La2NiCu3Ge4 (space group No. 115) by r²SCAN => volume per atom 17.9 Å3/atom
B2 thorium monoantimonide by r2SCAN+rVV10 => volume per atom 28.7 Å3/atom [observed: ThSb (Fm-3m): volume = 31.52 Å³/atom (diffraction)]
silver(I) carbonate (space group No. 15) by r²SCAN => volume per atom 12.9 Å3/atom [observed: Ag2CO3 (P21/m): volume = 12.57 Å³/atom (diffraction)]
Pd4BiAs3 (space group No. 44) by r²SCAN => volume per atom 18.5 Å3/atom
Cs2RbInO3 (space group No. 12) by r2SCAN+rVV10 => volume per atom 23.5 Å3/atom
KYHgSe3 (space group No. 63) by r2SCAN+rVV10 => volume per atom 28.0 Å3/atom
HfZr2NbN (space group No. 123) by r²SCAN => volume per atom 18.0 Å3/atom
C13H12Cl2N4OS (space group No. 2) by r2SCAN+rVV10 => volume per atom 10.4 Å3/atom
Ca3NiGa3Si2 (space group No. 189) by r²SCAN => volume per atom 19.2 Å3/atom
Cs3TeSe (space group P-6) by r2SCAN+rVV10 => volume per atom 46.9 Å3/atom
Y2Rh6SiB (space group No. 225) by r²SCAN => volume per atom 15.9 Å3/atom
α-AlF3 (space group R-3c) by r²SCAN => volume per atom 10.7 Å3/atom [observed: volume = 10.90 Å³/atom (diffraction)]
CsB3S5 (space group P212121) by r²SCAN => volume per atom 24.1 Å3/atom
MnHfBr6 (space group No. 163) by r2SCAN+U+rVV10 => volume per atom 29.8 Å3/atom
Cu2NiSbS4 (space group No. 121) by r²SCAN => volume per atom 19.2 Å3/atom
Rb3KTl2H6 (space group No. 164) by r²SCAN => volume per atom 23.1 Å3/atom